First-principles data

According to r²SCAN0, Cd₅Mg₂Te₇ (Imm2) has a computed energy band gap of 2.93 eV.
As measured, unstrained MnPt (P4/mmm) has a band gap of 0 eV (metallic, no gap). According to TM, L10 MnPt (biaxially strained by +2.25% in the (110) plane) has a computed energy band gap of 0.00 eV.
According to HISS+SOC, Pd₂ScMg₂ (C2/m) (-0.8% uniaxial deformation along [001]) (remark: doubtful: it relaxed to a cell whose proportions differ from the given one's by over 8%) has a computed energy band gap of 0.00 eV.
According to DD-RSH-CAM, Pb₄SSeTe₂ (Pm) has a computed energy band gap of 0.54 eV.
Measurements on TaKO3 (Pm-3m) find a band gap of 3.5 eV (powder, diffuse reflectance). At the GGA-PBEsol level, TaKO₃ (Cmmm) shows a computed energy band gap of 2.19 eV.
According to HSE12, Al₂AuTi₃ (P4/mmm) (cell parameters taken from Ti₃CuAl₂) has a computed energy band gap of 0.00 eV.
According to PBE0, AlIn₅P₄Sb₂ (P3m1) (-1.5% uniaxial deformation along [11̄00]) (remark: doubtful) has a computed energy band gap of 0.33 eV.
At the HSE level, Sc₃Ca (P6̄m2) shows a computed energy band gap of 0.00 eV.
At the LDA level, Al₄CuAg₂Pt (P3m1) shows a computed energy band gap of 0.00 eV.
At the r²SCAN+D3(BJ) level, Sr₂GeN₂F₂ (P3̄m1) shows a computed energy band gap of 2.21 eV.
At the OFR2 level, SrCa2Ga (P4/mmm) shows a computed energy band gap of 0.00 eV.
At the HSE level, Cu₃Rh₂ (R3̄m) (under biaxial strain of +1.5% in the (0001) plane, other dimensions fixed) shows a computed energy band gap of 0.00 eV.
At the B3LYP level, FeFrF₆ (R3̄m) shows a computed energy band gap of 4.15 eV.
At the HISS level, Zn₂PtPd₃Sc₄ (Cm) shows a computed energy band gap of 0.00 eV.
According to LDA, Ti3Pt2PdGa2Al (Amm2) has a computed energy band gap of 0.00 eV.
At the HSE level, Zn₂Mg₂S₃Te (P3m1) shows a computed energy band gap of 1.12 eV.
Experimentally, S (Fddd) has a band gap of 2.5 eV. At the rev-vdW-DF2 level, S (Cmme) shows a computed energy band gap of 0.76 eV.
According to evGW0@r²SCAN, HgCdZn₂S₃Se (Pm) (biaxially strained by -1.2% in the (001) plane) has a computed energy band gap of 1.64 eV.
At the DSH level, SnAl₂Se (I4̄2d) (cell parameters taken from Al₂SnTe) shows a computed energy band gap of 0.88 eV.
At the r²SCAN level, Ba₃BSbO₃ (P6₃/mmc) shows a computed energy band gap of 1.95 eV.
According to GGA-PBEsol, NaFe2IO6 (R3) has a computed energy band gap of 0.89 eV.
According to DD-r²SCANH, PdKRbBr₄ (Pmmm) has a computed energy band gap of 4.52 eV.
In the lab, WSSe (R3m) shows an optical gap of 1.84 eV (film, 1 layer, photoluminescence band centre). According to B3LYP, WSSe (R3m) (biaxially strained by +1.5% in the (0001) plane) has a computed energy band gap of 1.69 eV.
In experiments on unstrained Nb2SnO6 (C2/c), the band gap is 2.4 eV. At the r²SCAN level, Nb₂SnO₆ (C2/c) (biaxially strained by -3% in the (001) plane) shows a computed energy band gap of 1.85 eV.
Experiment gives RuSi (P213) a band gap of 0.26 eV (electrical transport). According to optB88-vdW, RuSi (Cmcm) has a computed energy band gap of 0.00 eV.
According to HSEsol, weberite-type TaY₃O₇ (C222₁) has a computed energy band gap of 5.19 eV.
In experiments on K0.5Bi0.5TiO3 (alloy, P4mm), the optical gap is 3.01 eV (ceramic, direct, UV-visible). According to HSE, Ti₂BiKO₆ (P4mm) (remark: doubtful: it relaxed to a cell whose proportions differ from the given one's by over 8%) has a computed energy band gap of 3.96 eV.
In experiments on unstrained AlLiSe2 (Pna21), the band gap is 3.6 eV (powder, optical band gap). According to B1WC, AlLiSe₂ (P3̄m1) (cell parameters taken from LiAlS₂) has a computed energy band gap of 2.60 eV.
At the HSE level, GaNaS₂ (P3̄m1) shows a computed energy band gap of 2.57 eV.
In experiments on GeTe (amorphous), the optical gap is 0.7 eV (amorphous). According to HSE, GeTe (Pmn21) has a computed energy band gap of 0.90 eV.
At the optB88-vdW level, SnPb₅S₄Se₂ (P3̄m1) shows a computed energy band gap of 0.26 eV.
At the GW (G₀W₀@PBEsol) level, InB₃N₄ (P4̄3m) shows a computed energy band gap of 4.58 eV.